Computed values

crystal	space group	method	enthalpy of formation [eV per atom]	experiment
MgCo₂Be₈Si	No. 115	r2SCAN	-0.18	-
SrHf2CoP4	P21/m	r2SCAN	-1.04	-
Sn2SiO6	P21/c	r2SCAN+rVV10	-2.22	-
PtGaAlO5	P63mc	r2SCAN	-1.78	-
Cr₃ZnB	No. 115	r2SCAN	-0.14	-
Fe₂Pt₅Al	No. 123	r2SCAN	-0.50	-
Mn3Zn3C	Pbcm	PBEsol	0.01	-
MnCo₂As	No. 119	r2SCAN	-0.06	-
Cu₂RuO₅	No. 4	r2SCAN	-0.79	-
Bi₂IrVTe₆	No. 139	r2SCAN+rVV10	-0.02	-
Cs₃RbPb₂Sn₂	No. 5	r2SCAN+rVV10	-0.39	-
MgAl₃O	No. 129	r2SCAN	-1.15	-
C54 TiSi₂	-	r2SCAN	-0.52	formation enthalpy -170.9 kJ/mol, or -0.5904 eV/atom (powder, high-temperature calorimetry)
Cs2CeF6	C2/c	r2SCAN+rVV10	-3.69	-
Ca₂InSn₂	No. 128	r2SCAN	-0.60	-
RbAu	No. 194	r2SCAN	-0.24	-
IrZn₂Sb	No. 14	r2SCAN+rVV10	-0.21	-
TiInC	No. 129	r2SCAN	-0.43	-
SrMgAsF	No. 129	r2SCAN+rVV10	-2.32	-
SrMo₂O₄	No. 59	r2SCAN	-2.17	-
LaTi₄Pd₂	No. 59	r2SCAN	-0.39	-
ScRhCu₂	No. 10	r2SCAN	-0.49	-
Au2ScRuO6	P-1	r2SCAN	-1.29	-
HfTa2O7	C2/c	r2SCAN+rVV10	-3.29	-